We ran PBE0 on Ga2AlAs3 (I-4m2, #119) (ε_[100] = +0.75%, uniaxial) and found that its calculated VBM–CBM gap is 2.21 eV. We ran DFT (PBEsol) on ordered Hf0.5Zr0.5N (P-6m2, #187) and found that its formation energy is -1.87 eV per atom. We ran PW91 on MgPbSe2 (R-3m, #166) and found that its formation energy is -0.90 eV per atom. When β-silicon carbide (ε_[001] = -2%, uniaxial) is calculated with DFT (PBE), the calculated VBM–CBM gap is 1.09 eV. In experiments on unstrained SiC (3C, F-43m), the band gap is 2.2 eV (298 K). When Ca3Tl2Cd (P-3m1) is calculated with PET-OMAD-S (machine-learned potential), the K_0 is 35 GPa. When B1 lanthanum antimonide is calculated with DFT (PBE), the formation energy is -1.28 eV per atom. Measurements on LaSb (Fm-3m) find a formation enthalpy of -70.8 kcal/mol, or -1.54 eV/atom (NaCl type). When magnesium antimonide (P-3m1, #164) (-1.5% isotropic strain within the (0001) plane) is calculated with LAK, the elastic strain energy is 4.290 meV/atom and the average in-plane stress (tensile positive) is -1.736 GPa. We ran r2SCAN meta-GGA on LaRu2Si2 (I4/mmm, #139) and found that its c-axis resistivity scaling figure of merit (ρ_0λ) is 10.28 10⁻¹⁶ Ω m². We ran DFT (PBE) on BAlN2 (Pmc21, #26) and found that its effective mass of electrons is 0.68 m_0. When α-diplatinum silicide (+0.5% isotropic strain within the (001) plane) is calculated with DFT (PBEsol), the ρ_ph(300 K) in the ab plane is 4.870 μΩ cm, the c-axis electron-phonon resistivity at 300 K is 3.675 μΩ cm, the electron-phonon coupling constant λ is 0.276 and the mean free path l_e of conduction electrons at 300 K is 35.35 nm. When Pt2Si (I4/mmm) is measured, the resistivity is 35.2 μΩ cm (film, 295 K, four-point probe). We ran r2SCAN meta-GGA on rock-salt scandium monoselenide (Fm-3m, #225) and found that its volume is 20.4 Å³ per atom. When it is measured, the volume is 20.09 Å³/atom (diffraction). We ran PET-OMAD-S (machine-learned potential) on CsCl-type ScCd and found that its volume is 21.1 Å³ per atom.